Calculated properties

Crystal	Symmetry	System	Theory	Remark	Calculated bandgap energy [eV]	experiment
La2Co3RuGe4	P-4m2	-	WC	-	0.0	-
Sb2S2Se	R-3m	-	HSE03	-	0.9	Sb2S2Se (alloy, Pnma): band gap = 1.42 eV (film, optical transmission)
HgN3	P21/c	at 2 GPa	HSE06+D3	doubtful: two programs disagree under rev-vdW-DF2	3.2	-
Sr2Hg2As3	C2/m	-	DFT (PBEsol)	-	0.0	-
TiPtS2Se2	Pm	-	PBEsol+DMFT	-	0.3	-
ZrMnZn3Hg	R3m	under uniaxial strain of +2.4% in the [0001] direction, other dimensions fixed	MVS	-	0.0	-
La2Ni4CuSi3	P-4m2	-1.5% equibiaxial strain in (110), other strain components zero	optB88-vdW	-	0.0	-
KSmTe2	R-3m	-	MS-PBEl	-	0.0	-
PdAu5	C2/m	-	DFT (LDA)	-	0.0	-
Hf4Ni4TlInSb2	I-4	lattice parameters set to Hf4Pt4TlInSb2 values	DFT (r2SCAN)	-	0.3	-
Mn2Fe5Pt	Imm2	-	DFT (r2SCAN)	not the ground state	0.0	-
Sc2CF2	P-3m1	-	M08-SO	-	4.4	-
SrAuGe2	Cmcm	-	DFT (r2SCAN)	-	0.0	-
Ba2HfNbO6	Fm-3m	-	DFT (PBEsol)	-	0.0	-
corundum-type indium sulfide	-	-0.5% [11-20] uniaxial strain	hybrid DFT (HSE06)	-	1.5	unstrained In2S3 (β, I41/amd): band gap = 2.0 eV
V5ReRu4	P4/mmm	-	DFT (r2SCAN)	-	0.0	-
Ru3Ir	P3m1	-3.6% biaxial strain in the (0001) plane	DFT (PBEsol)	-	0.0	-
chrome carbide	Cmcm	+2.4% [010] uniaxial strain	HSE12	-	0.0	unstrained Cr3C2 (Pnma): band gap = 0 eV (metallic, no gap)
Ni3Ti-type TiPt3	-	+1% (10-10) biaxial strain	DFT (PBEsol)	-	0.0	-
Al6Si5	R-3c	-	hybrid DFT (HSE06)	-	1.0	-
Pd2Se3	Cmcm	-	B3PW91	-	1.4	-
Fe3Co3Pd2	Fmmm	-	hybrid DFT (HSE06)	-	0.0	-
MgHgCd2Te4	R3m	lattice parameters set to MgHgZn2Te4 values	PBE0	-	2.1	-
Al2Ga2N3As	P3m1	-	PBEsol+D3(BJ)	-	0.0	-
Hg3ZnTe4	R3m	-	DFT (LDA)	-	0.0	-
manganese ditelluride	R-3m	-2.4% (0001) biaxial strain	PBEsol+DMFT	-	0.0	-
orthorhombic BeSiN2	Pna21	-1.5% biaxial strain in the (010) plane, other dimensions held	DD-r2SCANH	-	7.4	-
LaPtGe2Si	I4mm	-	hybrid DFT (HSE06)	-	0.0	-
SrCa2N2	P-3m1	-	DFT (r2SCAN)	-	2.1	-
CaCo2Ge2	I4/mmm	-	hybrid DFT (HSE06)	-	0.0	-
C20H14F4O4	P-1	at p = 1 GPa	HSE06+D3(BJ)	-	3.5	-
α-nickel(II) sulfide	P63/mmc	-2.25% equibiaxial strain in (0001), other strain components zero	DFT (PBEsol)	-	0.0	unstrained NiS (hexagonal NiAs-type, low-temperature phase, P63/mmc): band gap = 0.15 eV (single crystal, optical reflectivity)